According to PET-OMAD-S (machine-learned potential), Al2CdSe4 (space group #227) has a longitudinal sound velocity vl (polycrystalline) of 4.514 km/s, a polycrystalline transverse sound velocity of 2.296 km/s and a Debye temperature ΘD from the average sound velocity of 271.0 K.
At the HSE level, ordered Sn0.125Ge0.125Si0.75 (space group #156) shows a calculated band-gap energy of 0.4 eV.
According to HSE06@PBE, PbCl2-type Cl2Sn ((100)-plane biaxial strain: +1.5%) has a calculated band-gap energy of 3.9 eV. When unstrained Cl2Sn (Pnma) is measured, the band gap is 3.9 eV (300 K, diffuse reflectance).
At the r²SCAN level, AgAlC2Mn6 (space group #123) (remark: doubtful) shows a formation energy of -0.1 eV atom⁻¹.
At the HSE06@PBE level, cubic perovskite YAlO3 (space group Pm-3m) (at 5 GPa) shows a calculated Eg (direct) of 5.372 eV.
At the PET-OMat-S (machine-learned potential) level, gamma-Cu5Zn8 ((001)-plane biaxial strain: +1%) shows a strain-induced change in total energy of 1.363 meV per atom and an average in-plane stress (tensile positive) of 1.624 GPa.
According to GGA-PBEsol, C7Nb3Ta4 (space group #160) ((0001)-plane biaxial strain: +2%) has a strain perpendicular to the (0001) plane of -1.455 %.
According to r2SCAN+rVV10, B2NSb (space group #187) has a formation energy of 1.6 eV atom⁻¹.
At the optB88-vdW level, ordered Sn0.5Si0.5O2 (space group #109) shows a hole effective mass (harmonic mean over directions) of 1.481 m_0.
According to revPBE, AgLi3H8N4 (space group I-4) (-1.5% biaxial strain in the (001) plane) has a calculated band-gap energy of 2.0 eV.
According to LDA, CGeSiSn (space group #160) has a near-Fermi-level density of states (DOS, window half-width ≈ 0.2 eV) of 0.033 states/eV per atom.
At the GGA-PBEsol level, GeO8SiZr2 (space group #115) ((100)-plane biaxial strain: -1.5%) shows a cell volume per atom of 24 Å3/atom.
At the rSCAN level, FeB-type YNi (space group Pnma) (+1.6% biaxial strain in the (001) plane) shows a near-Fermi-level density of states (DOS, window half-width ≈ 0.2 eV) of 0.700 states/eV per atom.
At the PBE+rVV10L level, AgNiO4 (space group #38) (remark: doubtful: it includes the strain energy of another functional's geometry) shows a formation energy of -0.1 eV atom⁻¹.
According to non-SCC DFTB (tight binding), willemite-II N4Si3 has a K0 of 346 GPa. As measured, N4Si3 (β, P63/m) has a bulk modulus of 236 GPa.
At the LDA level, Ag6AuCuIn4 (space group #8) shows a formation energy of -0.1 eV atom⁻¹.
At the GGA-PBE level, Y3Fe3Co10C2 (space group P6/mmm) shows an a-axis lattice constant of 5.021 Å and a unit-cell parameter c of 10.57 Å.
At the B3LYP level, O4SiTi (space group #3) (+3% shear deformation between [100] and [001]) shows a calculated Eg (direct) of 6.037 eV.
At the GGA-PBEsol level, AlSb (space group #123) shows a cell volume per atom of 25 Å3/atom. In experiments on AlSb (F-43m), the volume is 28.86 Å³/atom (diffraction).
At the LDA level, Br6SeTl2 (space group #225) (remark: without LO-TO splitting) shows a highest-frequency Γ mode without LO–TO splitting of 233 cm^-1.
According to HSE03, Ruddlesden–Popper Ba3O7Zr2 has a calculated Eg (direct) of 4.596 eV.
At the GGA-PBE level, B1 OZn shows a cell volume per atom of 10 Å3/atom. In the lab, OZn (P63mc) shows a volume of 11.90 Å³/atom (298 K, diffraction).
According to rSCAN, Al5CuNi3Ru (space group #99) (+3.6% shear deformation between [100] and [001]) has a near-Fermi-level density of states (DOS, window half-width ≈ 0.2 eV) of 0.303 states/eV per atom.
According to WC, sellaite (F2Mg) (-3% [100] uniaxial strain) (remark: without LO-TO splitting) has a highest-frequency Γ mode without LO–TO splitting of 502 cm^-1. Experimentally, unstrained F2Mg (P42/mnm) has a highest zone-centre phonon of 515 cm⁻¹ (polarized Raman scattering at room temperature).